First-principles data

Measurements on V2O5 (Pmmn) find a volume of 12.91 Å³/atom (diffraction). HSEsol gives alpha-vanadium(V) oxide (No. 59) a volume of 12.7 A^3/atom.
r2SCAN meta-GGA predicts that L21-AlTiNi2 has a volume of 12.5 A^3/atom.
r2SCAN meta-GGA predicts that CsCu3S3 (Pm-3n) has a volume of 19.8 A^3/atom.
HSE06+D3 gives Sb16Se21S3 (No. 2) a volume of 25.3 A^3/atom.